Computed values

formula	space group	case	theory	remark	result	lab value
Pb<sub>2</sub>SnO<sub>4</sub>	P1	-	rVV10	-	frequency of the lowest Γ-point optical mode (negative values denote imaginary frequencies) 49.81 cm⁻¹	-
BiLaCs<sub>2</sub>Te<sub>4</sub>	P2/m	-	GGA-PBEsol	-	frequency of the lowest Γ-point optical mode (negative values denote imaginary frequencies) 28.91 cm⁻¹; ε<sub>∞</sub> (isotropic average) 8.198; long-wavelength index of refraction (isotropic average) 2.863	-
GaCoMn<sub>2</sub>	F-43m	-	GGA-PBEsol	doubtful	net magnetic moment μ 0.51 μB per atom	saturation moment per atom = 0.505 μB (polycrystal, SQUID magnetometry at 5 K in 5 T)
ordered NiGa<sub>0.5</sub>Al<sub>0.5</sub>	Fm-3m	-	PET-OMat-S (machine-learned potential)	-	formation energy -0.51 eV atom⁻¹	-
ordered InAs<sub>0.25</sub>Sb<sub>0.75</sub>	R3m	-	DFT-LDA	-	V/N 32.2 Å³/atom	-
L21 AlFe<sub>2</sub>Nb	-	-2% biaxial strain in the (110) plane	r2SCAN meta-GGA	-	energy relative to the unstrained structure 16.53 meV atom⁻¹; avg. in-plane stress (+ = tension) -10.54 GPa	-
MgBeZn2S4	R3m	-	GGA-PBEsol	-	m<sub>e</sub>* 0.22 m₀	-
MgGa2Se2Te2	C2	+2% biaxial strain in the (100) plane, other dimensions held	GGA-PBEsol	-	energy relative to the unstrained structure 4.938 meV atom⁻¹; avg. in-plane stress (+ = tension) 1.335 GPa	-
AuLaSi	Pmmm	-	HSE06 hybrid DFT	-	theoretical energy gap 0.00 eV	-
ordered CoNiGe<sub>0.5</sub>Si<sub>0.5</sub>	P4mm	-	r2SCAN meta-GGA	doubtful: the result may have an error that comes from the set-up or the analysis	frequency of the lowest Γ-point optical mode (negative values denote imaginary frequencies) -362.6 cm⁻¹	-
Al<sub>4</sub>NSb<sub>3</sub>	I-42m	-	r2SCAN meta-GGA	without LO-TO splitting	highest phonon wavenumber at q = 0 (without LO–TO splitting) 568 cm⁻¹	-
PbO<sub>2</sub>	Pnnm	at 3 GPa	GGA-PBEsol	-	frequency of the lowest Γ-point optical mode (negative values denote imaginary frequencies) 86.70 cm⁻¹	-
ScKS<sub>2</sub>	P-3m1	-	r2SCAN meta-GGA	-	m<sub>e</sub>* 0.85 m₀	-
ordered Cs<sub>0.5</sub>Rb<sub>0.5</sub>GaS<sub>2</sub>	C2	-	GGA-PBEsol	-	m<sub>e</sub>* 0.31 m₀	-
HfSnSe3Te	P3m1	-	r2SCAN+D3(BJ)	-	density of states N(E) averaged over approximately E<sub>F</sub> ± 0.2 eV 0.095 states/eV per atom; polycrystalline shear modulus in the Voigt-Reuss-Hill approximation 19.54 GPa; VRH Young's modulus 48.46 GPa; elastic constant C<sub>11</sub> 102.0 GPa; elastic constant C<sub>12</sub> 26.75 GPa; elastic constant C<sub>13</sub> 10.24 GPa	-
In2GaTe2Se	P-3m1	+3% biaxial strain in the (11-20) plane	DFT-LDA	-	theoretical energy gap 0.00 eV	-
GaPtLaAl<sub>2</sub>	I4mm	-	AM05	doubtful: it includes the strain energy of another functional's geometry	formation energy -0.86 eV atom⁻¹	-
Ti<sub>2</sub>PbO<sub>5</sub>	Pmmn	-	BEEF-vdW	-	V/N 14.7 Å³/atom	-
NbB<sub>4</sub>	Immm	-	HSE06 hybrid DFT	-	density of states N(E) averaged over approximately E<sub>F</sub> ± 0.2 eV 0.243 states/eV per atom; polycrystalline shear modulus in the Voigt-Reuss-Hill approximation 212.9 GPa; VRH Young's modulus 501.8 GPa; Poisson's ratio from the Hill-averaged bulk and shear moduli 0.178; longitudinal wave speed c<sub>L</sub> in a polycrystal 10.40 km s⁻¹; transverse elastic wave velocity in the polycrystal 6.507 km s⁻¹	-
CdYCsI<sub>6</sub>	P312	-	r2SCAN meta-GGA	doubtful	harmonic mean of the directional hole effective masses 1.838 m₀	-
ordered Mg<sub>0.4</sub>Cd<sub>0.6</sub>S<sub>0.2</sub>Te<sub>0.8</sub>	R3m	-	HSE06 hybrid DFT	-	theoretical energy gap 1.76 eV	-
LiN<sub>3</sub>	R-3m	-	PET-MAD-S 1.6 (machine-learned potential)	-	formation energy -0.21 eV atom⁻¹	LiN3 (C2/m): formation enthalpy = 10.8 kJ/mol (298 K)
ZnPt<sub>2</sub>Au	P4/mmm	-	HSE06 hybrid DFT	-	formation energy -0.35 eV atom⁻¹	-
InTeS	Cmcm	at 3 GPa	TM	-	V/N 24.4 Å³/atom	-
Pb<sub>2</sub>Mn<sub>2</sub>Ba	Fmmm	-	HSE06 hybrid DFT	-	net magnetic moment μ 1.76 μB per atom	-
ReSSe	C2/m	-	r2SCAN+rVV10	-	frequency of the lowest Γ-point optical mode (negative values denote imaginary frequencies) -250.8 cm⁻¹	-
FeSi-type RuGe	-	-1% uniaxial strain along [111]	evGW@r2SCAN	doubtful	theoretical energy gap 0.30 eV	unstrained RuGe (B20 cubic, P213): band gap = 0.15 eV (ceramic, electrical resistivity)
ordered Ge<sub>0.4</sub>Sn<sub>0.6</sub>	R3m	+4.5% biaxial strain in the (0001) plane, other dimensions held	r2SCAN meta-GGA	-	⟨d<sub>NN</sub>⟩ 2.711 Å; minimum first-shell coordination distance d<sub>min</sub> of Sn 2.688 Å; distance from Sn to its farthest first-shell neighbor 2.898 Å	-
Au<sub>5</sub>PtCr<sub>2</sub>	I4/mmm	-	PET-OMat-S (machine-learned potential)	-	V/N 16.9 Å³/atom	-
SnMnAgCuSe<sub>4</sub>	I-4	-	PBEsol+SOC	-	density of states N(E) averaged over approximately E<sub>F</sub> ± 0.2 eV 0.112 states/eV per atom; largest local spin magnetic moment μ<sub>spin</sub> 4.172 μ_B; largest orbital moment magnitude on any atom 0.016 μ_B	-
ZnAuAgSiSe<sub>4</sub>	I-4	-	HSE06 hybrid DFT	-	theoretical direct gap E<sub>g</sub>,dir 1.005 eV	-
Pt8NiAu	P4/m	-	MACE-MPA-0 (machine-learned potential)	-	polycrystalline shear modulus in the Voigt-Reuss-Hill approximation 55.10 GPa; VRH Young's modulus 153.0 GPa; ω<sub>max</sub>(Γ) of the simulation cell 175.7 cm⁻¹; alloy formation enthalpy from the I4/m parent compounds Pt<sub>4</sub>Au and Pt<sub>4</sub>Ni 1.937 meV atom⁻¹; Poisson's ratio from the Hill-averaged bulk and shear moduli 0.389; longitudinal wave speed c<sub>L</sub> in a polycrystal 3.940 km s⁻¹	-